First-principles data

At the r2SCAN level, BaPa2S6 (P-31m) shows a non-SOC r2SCAN band gap of 2.05 eV.

According to r2SCAN, K5OI2Br (Immm) has a non-SOC r2SCAN band gap of 1.88 eV.

According to r2SCAN, La4N2Se3 (Pnma) has a non-SOC r2SCAN band gap of 1.89 eV.

According to r2SCAN, RbKPtC2 (P3m1) has a non-SOC r2SCAN band gap of 1.17 eV.

According to r2SCAN, Li2PbGeSe4 (I-42m) has a non-SOC r2SCAN band gap of 1.92 eV.

According to r2SCAN, Ra3In2O6 (I4/mmm) has a non-SOC r2SCAN band gap of 1.15 eV.

At the r2SCAN level, Ba2ZnSc(BO3)3 (P-1) shows a non-SOC r2SCAN band gap of 4.80 eV.

According to r2SCAN, LaMoBO6 (P21/c) has a non-SOC r2SCAN band gap of 4.04 eV.

At the r2SCAN level, Rb2AgNp3O12 (R-3m) shows a non-SOC r2SCAN band gap of 1.12 eV.

At the r2SCAN level, KNaS2 (P-62m) shows a non-SOC r2SCAN band gap of 1.48 eV.

According to r2SCAN, TlCaScBr6 (P-31c) has a non-SOC r2SCAN band gap of 2.93 eV.

At the r2SCAN level, chalcopyrite AgGaSe2 shows a non-SOC r2SCAN band gap of 0.84 eV. In the lab, it shows a band gap of 1.8 eV (powder, optical band gap).

At the r2SCAN level, Na2SiAs2 (Ibam) shows a non-SOC r2SCAN band gap of 0.95 eV.

At the r2SCAN level, AgGaGe2Se6 (Cc) shows a non-SOC r2SCAN band gap of 1.51 eV. In the lab, AgGaGe2Se6 (phase not stated) shows an optical gap of 2.32 eV (single crystal, 100 K, photon energy at absorption coefficient 300 cm-1, optical absorption edge).

At the r2SCAN level, HgIr2S4 (Fd-3m) shows a non-SOC r2SCAN band gap of 1.09 eV.

At the r2SCAN level, Cs4H2S (I-42d) shows a non-SOC r2SCAN band gap of 3.07 eV.

According to r2SCAN, cubic perovskite KZnF3 has a non-SOC r2SCAN band gap of 4.64 eV.

At the r2SCAN level, C11H15N5O6 (P21) shows a non-SOC r2SCAN band gap of 2.16 eV.

At the r2SCAN level, SrPb2I6 (C2/m) shows a non-SOC r2SCAN band gap of 3.07 eV.

At the r2SCAN level, orthorhombic BaI2 shows a non-SOC r2SCAN band gap of 3.71 eV.

At the r2SCAN level, Na3Li2NpO6 (C2/m) shows a non-SOC r2SCAN band gap of 1.39 eV.

At the r2SCAN level, PdSiS (Pca21) shows a non-SOC r2SCAN band gap of 0.61 eV.

At the r2SCAN level, Si2Te3S (Cm) shows a non-SOC r2SCAN band gap of 0.90 eV.

At the r2SCAN level, Cs2Se2S (Cmc21) shows a non-SOC r2SCAN band gap of 1.24 eV.